First-principles data

Q: What does mBJ give for Cu2InGaS4 (space group I-42m) (at 3 GPa)?
A: The calculated band gap E_g is 1.06 eV.

Q: What does HSE06 give for La2YAu3O6 (lanthanum yttrium gold oxide) (space group No. 12)?
A: The calculated band gap E_g is 3.63 eV.

Q: What does BEEF-vdW give for YCu3Al2 (space group Cmmm)?
A: The calculated band gap E_g is 0.00 eV.

Q: What does MVS give for α-N (space group Pa-3) (started as P213)?
A: The calculated band gap E_g is 8.11 eV.
As measured, N2 (Pa-3) has an optical gap of 8.5 eV (film, 6 K, VUV absorption).

Q: What does r2SCAN0 give for SrAgTeBr (space group P4/nmm) (on the lattice of SrAgTeCl)?
A: The calculated band gap E_g is 3.31 eV.

Task: estimate the PBEsol result for Na2ScCrSe4 (space group P2/m) (spins 120° spiral).
Answer: calculated band gap E_g 0.83 eV

Q: What does optB88-vdW give for SbAs3S4Te2 (space group No. 8) (constrained to the SbGa3S4Te2 lattice)?
A: The calculated band gap E_g is 0.52 eV.

Task: estimate the HSE06 result for MgVN2 (magnesium vanadium nitride) (space group No. 166) (alternating spin-up and spin-down (11-20) planes) (remark: doubtful: the cells may be in different spin or electronic states, so their differences needn't come from the stated change).
Answer: calculated band gap E_g 0.31 eV

Q: What does PBEsol give for Co2Ir6Ni (space group Fmmm) (on the lattice of Co2Pt6Ni)?
A: The calculated band gap E_g is 0.00 eV.

Q: What does HSE06 give for chalcopyrite silver gallium diselenide (space group No. 122) (+1.12% [001]/[110] shear strain)?
A: The calculated band gap E_g is 1.45 eV.
As measured, unstrained AgGaSe2 (chalcopyrite, I-42d) has a band gap of 1.83 eV (300 K).

Task: estimate the v2-sregTM result for In4Ga3P5Bi2 (space group No. 160).
Answer: calculated band gap E_g 0.00 eV

Task: estimate the DD-RSH-CAM result for MgTlSbBr6 (space group No. 149) (at 0.5 GPa).
Answer: calculated band gap E_g 4.02 eV

Task: estimate the r²SCAN result for intermetallic CaPdAgSn2 (space group No. 22) (ordered I-4m2 structure).
Answer: calculated band gap E_g 0.00 eV

Task: estimate the PBEsol result for intermetallic Ni3PdPt4Pb4 (space group No. 107) (+3% biaxial strain parallel to (100)).
Answer: calculated band gap E_g 0.00 eV

Q: What does HSEsol give for FeSbO4 (space group I41md) (no spin)?
A: The calculated band gap E_g is 0.00 eV.

Task: estimate the HSE06+D3(BJ) result for TeS2 (space group P212121).
Answer: calculated band gap E_g 1.52 eV

Q: What does PBEsol+U give for CuV2O6 (copper(II) metavanadate) (space group No. 2)?
A: The calculated band gap E_g is 1.72 eV.

Task: estimate the HSE06+D3 result for C6H3F3 (space group C2/c) (at 2 GPa).
Answer: calculated band gap E_g 5.46 eV

Task: estimate the HISS result for C6H6IAs (space group No. 11).
Answer: calculated band gap E_g 3.46 eV

Q: What does r²SCAN give for Hf2TiVO8 (hafnium titanium vanadium oxide) (space group No. 25) (uniaxially strained by +1.6% along [010], zero transverse strain)?
A: The calculated band gap E_g is 0.00 eV.

Q: What does PBEsol give for intermetallic V6Cu3Ag (space group No. 38) (+2% biaxial strain parallel to (100))?
A: The calculated band gap E_g is 0.00 eV.

Task: estimate the MVS result for Ga4S3Se2Te (space group No. 8).
Answer: calculated band gap E_g 0.00 eV

Q: What does HSE06 give for PbGeSi (space group P-3m1)?
A: The calculated band gap E_g is 0.00 eV.

Q: What does DSH give for SeO2 (space group Pmc21) (+2% biaxial strain in the (010) plane)?
A: The calculated band gap E_g is 6.32 eV.

Task: estimate the HSE06 result for TiPt2Se6 (space group C2/m) (on the lattice of ZrPt2Se6).
Answer: calculated band gap E_g 0.89 eV

Q: What does TASK give for LiAgAl2Se4 (lithium silver aluminum selenide) (space group No. 121)?
A: The calculated band gap E_g is 3.23 eV.

Q: What does r²SCAN give for intermetallic Ba2SnBi5 (space group No. 107)?
A: The calculated band gap E_g is 0.00 eV.

Q: What does HSE06+D3 give for GaAlSe2 (space group P-6m2) (-3% biaxial strain in the (0001) plane)?
A: The calculated band gap E_g is 2.18 eV.

Task: estimate the PBEsol result for NaTbO2 (sodium terbium oxide) (space group No. 141).
Answer: calculated band gap E_g 0.19 eV

Q: What does HSE06 give for Y2S3 (yttrium sesquisulfide) (space group No. 11)?
A: The calculated band gap E_g is 2.46 eV.
As measured, Y2S3 (monoclinic, P21/m) has a band gap of 2.58 eV.

Task: estimate the r²SCAN result for ZnPbTe2 (zinc lead telluride) (space group No. 123).
Answer: calculated band gap E_g 0.00 eV

Task: estimate the HSE12 result for Pt2Ga2Sn (space group P-3m1).
Answer: calculated band gap E_g 0.00 eV